DFT results

Mg2GaSbN4 in Pmc21 / GLLB-SC / theoretical VBM–CBM gap 2.34 eV
Cu8LiZn5 in C2/m / DFT-HSE06 / theoretical VBM–CBM gap 0.00 eV
C40 TiSi2 in P6222, (11-20) surface, 8.6 Å film / DFT-HSE06 / theoretical VBM–CBM gap 0.00 eV; vs lab value: bulk TiSi2 (face-centred orthorhombic, Fddd): band gap = 0 eV (a metal, no gap)
InBN2 in I-42d, (1 1 0) slab, 9.5 Å thin film / HSEsol / theoretical VBM–CBM gap 1.92 eV
Al2NiRh in Fm-3m, (1 1 0) slab, 8.3 Å thin film / DFT-HSE06 / theoretical VBM–CBM gap 0.00 eV
B20 NiSi in P213, (0 0 1) slab, 8.9 Å thin film / DFT-HSE06 / theoretical VBM–CBM gap 0.00 eV; vs lab value: bulk NiSi (Pnma): band gap = 0 eV (metallic, no gap)
Mg2Ge2PSbAs2 in C2 / PBEsol+D3 / theoretical VBM–CBM gap 0.68 eV
AgAuSc, film with its surfaces parallel to the (110) planes, ca. 7 Å thick, outermost silver exchanged for cadmium / DFT-HSE06 / theoretical VBM–CBM gap 0.00 eV
AuLaAs in P63/mmc, (11-20) slab, 4.4 Å thin film / DFT-HSE06 / theoretical VBM–CBM gap 0.00 eV
Ga3In, film with its surfaces parallel to the (100) planes, approximately 8 Å in thickness, {110}-oriented in the parent tetragonal frame, palladium in place of the outermost gallium / DFT-HSE06 / theoretical VBM–CBM gap 0.00 eV
Cu2Pt3 in P4/m, (1 1 0) slab, 8.6 Å thin film / DFT-HSE06 / theoretical VBM–CBM gap 0.00 eV
Cu2HgGeSSe3 in Cm, (010) surface, 4.0 Å film / DFT-HSE06 / theoretical VBM–CBM gap 1.96 eV
IrV8 in I4/mmm, (1 1 0) slab, 6.3 Å thin film / DFT-HSE06 / theoretical VBM–CBM gap 0.00 eV
InSnBr3 in R3c / HISS / theoretical VBM–CBM gap 2.29 eV
Sc2TeSe in P-6m2, (11-20) slab, 7.7 Å thin film / DFT-PBEsol / theoretical VBM–CBM gap 0.00 eV
LaMg4Ba3 in P4/mmm, (1 1 0) slab, 11.7 Å thin film / r2SCAN+D3(BJ)-ATM / theoretical VBM–CBM gap 0.00 eV
PtSrAs in P-6m2, (11-20) slab, 8.5 Å thin film / DFT-PBEsol / theoretical VBM–CBM gap 0.00 eV; vs lab value: bulk PtSrAs (P63/mmc): band gap = 0 eV (a metal, no gap)
WTi2SeTe5 in Cm / HSE12 / theoretical VBM–CBM gap 0.00 eV
Lu4SrBa2O9 in R3 / optB88-vdW / theoretical VBM–CBM gap 3.60 eV
Co5GeSi4 in P4/m, (1 1 0) slab, 18.1 Å thin film / DFT-HSE06 / theoretical VBM–CBM gap 0.00 eV
PdFeTe4 in P2/m / HSEsol / theoretical VBM–CBM gap 0.00 eV
Th2N2Se in P-3m1, (11-20) slab, 6.0 Å thin film / HISS / theoretical VBM–CBM gap 2.49 eV
PdF4 in Fdd2 / HISS / theoretical VBM–CBM gap 3.92 eV
AlIn4Mg5 in P4/mmm, (1 1 0) slab, 9.0 Å thin film / MS-PBEl / theoretical VBM–CBM gap 0.00 eV
Mg2SrAs2 in P-3m1, (10-11) slab, 6.8 Å thin film / BEEF-vdW / theoretical VBM–CBM gap 1.35 eV
Ru2EuSi2 in I4/mmm / optB86b-vdW+U / theoretical VBM–CBM gap 0.00 eV
SnRh5 in Cmmm / DFT-HSE06 / theoretical VBM–CBM gap 0.00 eV
CrPdAs in P-62m / PBEsol+DMFT / theoretical VBM–CBM gap 0.00 eV
NiYb, (010) film, about 10 Å thick, with Cu for the outermost Ni / HISS / theoretical VBM–CBM gap 0.00 eV
Ca2BaP2 in P-3m1, (10-11) slab, 7.2 Å thin film / DFT-PBEsol / theoretical VBM–CBM gap 1.63 eV
CuAsSe2 in Pnma, nanosheet, 2-layer-thick film / HSE06+D3(BJ) / theoretical VBM–CBM gap 0.59 eV
IrNb, film with its surfaces parallel to the (001) planes, ca. 10 Å thick, outermost niobium exchanged for tantalum / DFT-HSE06 / theoretical VBM–CBM gap 0.00 eV